HSE06 run on double perovskite GdO6Sr2Ta finished: calculated least direct gap = 5.30 eV
HSE06 run on Al4Ge3Sb4SiO24 (Pmm2) finished: calculated least direct gap = 4.00 eV, calculated band gap with spin-orbit coupling = 4.01 eV
HSE06 run on lead magnesium oxide (PbMg2O4) (P4122) finished: calculated least direct gap = 2.93 eV
HSE06 run on BaMn2O9SeSr2 (P21) finished: calculated least direct gap = 3.95 eV
HSE06 run on CuGaGeTe4 (I-4) finished: calculated least direct gap = 1.22 eV
HSE06 run on GeO6Ta2 (P-1) finished: calculated least direct gap = 3.40 eV
HSE06 run on AlGdO3 perovskite (Pnma) finished: calculated least direct gap = 6.83 eV; vs experimental value: optical gap = 7.08 eV (host exciton energy)
HSE06 run on DyAl3C3 (Pbca) (remark: 4f levels left out) finished: calculated least direct gap = 0.52 eV, calculated band gap with spin-orbit coupling = 0.51 eV
HSE06 run on Ba2CsO12ReW2 (P-1) finished: calculated least direct gap = 4.80 eV
HSE06 run on magnesium scandium gallium oxide (MgScGaO4) (P2/m) finished: calculated least direct gap = 4.95 eV
HSEsol run on As2Mg2O7 (Fd-3m) finished: calculated least direct gap = 2.93 eV, density = 5.01 g/cm³, energy above competing phases = 110 meV/atom; vs experimental value: As2Mg2O7 (thortveitite type, C2/m): density = 4.004 g/cm³ (X-ray density)
r2SCAN+U+rVV10 run on manganese chromium oxide (MnCr2O8) (P-3) finished: calculated least direct gap = 1.81 eV